Simulation summary

B20 CoGe (P213) by SevenNet-0 (machine-learned potential) => volume per atom 12.6 A^3/atom
ZrTi2NbSi8 (Pm), +1% uniaxial strain along [100] by r2SCAN meta-GGA => volume per atom 15.1 A^3/atom
ordered W0.5Mo0.5O3 (P4mm, No. 99) by BLYP => volume per atom 14.8 A^3/atom
Au3BiIn (P2/m, No. 10), under biaxial strain of -3% in the (001) plane by SevenNet-l3i5 (machine-learned potential) => volume per atom 24.4 A^3/atom
AlGaN3Sc (I4mm, No. 107) by DFT (PBE) => volume per atom 10.1 A^3/atom
O4SiZr (F-43m, No. 216) by DFT (PBE) => volume per atom 23.9 A^3/atom [experiment: O4SiZr (I41/amd): volume = 10.93 Å³/atom (diffraction)]
Ag8Se6Sn (Pmn21, No. 31), under biaxial strain of +3% in the (001) plane by PET-MAD-S 1.6 (machine-learned potential) => volume per atom 23.8 A^3/atom [experiment: unstrained Ag8Se6Sn (Pmn21): volume = 22.80 Å³/atom (diffraction)]
marcasite-type FeSe2 (Pnnm) by DFT (PBE) => volume per atom 16.9 A^3/atom [experiment: volume = 16.51 Å³/atom (148 K, diffraction)]